Compound & Space group & System & experimental value & Theory & Remark & Result \\
\hline
BaHfSi3O9 & P-6c2 & -0.8% biaxial strain in the (0001) plane & - & PET-MAD-S 1.6 (machine-learned potential) & - & ΔE vs. the undeformed cell 0.986 meV per atom; mean in-plane stress (negative in compression) -1.388 GPa \\
cubic Laves phase MgZn₂ & - & - & MgZn2 (P63/mmc): volume 16.23 Å³/atom (diffraction) & DFT (PBEsol) & - & atomic volume 16 Å³/atom \\
Ti₅Pt₅Ge₃Si₂ & R3m, no. 160 & +1.2% equibiaxial strain in (0001) & - & SevenNet-0 (machine-learned potential) & - & ΔE vs. the undeformed cell 1.858 meV per atom; mean in-plane stress (negative in compression) 1.425 GPa \\
Sr2OI2 & Ibam & +1% biaxial strain in the (100) plane, other dimensions held & - & MACE-MPA-0 (machine-learned potential) & - & ΔE vs. the undeformed cell 1.285 meV per atom; mean in-plane stress (negative in compression) 0.611 GPa \\
V₂TaTiC₄ & P2/c, no. 13 & -1.5% equibiaxial strain in (100) & - & DFT (r2SCAN) & - & atomic volume 10 Å³/atom \\
SnGeSSe & - & isolated sheet, uniaxial Δa/a0 = +2%, with a the shortest lattice vector & - & HSE06@PBE & - & calculated minimum vertical band gap 1.534 eV \\
NiFe₂ & I4/mmm, no. 139 & - & - & MEAM (force field) & - & atomic volume 12 Å³/atom \\
ScAlN₂ & C2/m, no. 12 & - & - & LAK & - & calculated bandgap 1.5 eV \\
lithium aluminum hydride & P-43m, no. 215 & +1.5% equibiaxial strain in (110) & unstrained LiAlH4 (P21/c): volume 11.47 Å³/atom (diffraction) & DFT (PBE) & - & atomic volume 11 Å³/atom \\
Sr2TiTaO6 & P4/mmm & - & - & DFT (PBEsol) & - & atomic volume 12 Å³/atom \\
strontium zirconate & Pm-3m, no. 221 & using the BaZrO₃ cell parameters & - & DFT (PBE) & - & average distance from each atom to its closest neighbor 2.293 Å; mean distance between the strontium site and the 12 closest atoms 2.995 Å \\
BaSb2O6 & P-31m & +1.2% biaxial strain in the (0001) plane & - & DFT (r2SCAN) & - & ΔE vs. the undeformed cell 3.792 meV per atom; mean in-plane stress (negative in compression) 3.159 GPa \\
Fe2CoCu & P2/m & +1.2% biaxial strain in the (001) plane & - & CHGNet 0.3.0 (machine-learned potential) & - & atomic volume 12 Å³/atom \\
MoWS₄ & - & isolated sheet, uniaxial ΔL/L0 = +3% along the in-plane direction orthogonal to a shortest lattice vector & - & GFN1-xTB (tight binding) & - & electron band mass 0.46 m0 \\
TiAlN₂ & P4/mmm, no. 123 & - & - & DFT (r2SCAN) & without LO-TO splitting & highest-frequency Γ mode without LO–TO splitting 616 1/cm \\
Mg₄Ir₁₀CoNiB₄ & P4/m, no. 83 & -2.4% equibiaxial strain in (001) & - & DFT (PBEsol) & - & density of states within about 0.4 eV of the Fermi energy 0.598 states/eV per atom; spin polarization near EF -10.04 %; largest on-site spin moment 1.654 Bohr magnetons; ΔE vs. the undeformed cell 21.55 meV per atom; mean in-plane stress (negative in compression) -11.76 GPa \\